At the DFT-LDA level, a (010)-oriented surface of SnGe4STe4 (space group Cm) (4.2 Å film) shows an EA of 4.2 eV. At the DFT (PBEsol) level, a (10-10)-oriented surface of hexagonal GaN (5.5 Å film) shows an EA of 3.9 eV. As measured, the (10-10) surface of GaN (P63mc) has an electron affinity of 4.06 eV ((10-10) face, scanning tunnelling spectroscopy in vacuum). According to rev-vdW-DF2, a 2D sheet of ordered InTe0.5Se0.5 (space group P63mc) (1 layer) (remark: doubtful) has an EA of 4.5 eV. According to DFT (PBEsol), a (10-10)-oriented surface of ordered Sc0.5Ga0.5N (space group R-3m) (4.5 Å film) has an EA of 3.0 eV. According to vdW-DF-cx, a (100)-oriented surface of GeO2 (space group P43212) (10.0 Å film) has an EA of 5.5 eV. At the PBE+D3(BJ) level, a (11-20)-oriented surface of ordered Ga0.5Al0.5N (space group P3m1) (6.3 Å film) shows an EA of 3.5 eV. According to PBE0@PBE, a 2D sheet of PdTa2N3Br3 (space group Cm) (1 layer) (remark: doubtful) has an EA of 4.7 eV. At the DFT (PBE) level, the (010) surface of brookite TiO2 (space group Pbca) (4.6 Å film) shows an EA of 4.7 eV. When TiO2 (rutile, P42/mnm) is measured, the electron affinity is 4 eV (single crystal, derived from Au barrier height, assuming effective mass 9 m0, Au Schottky barrier).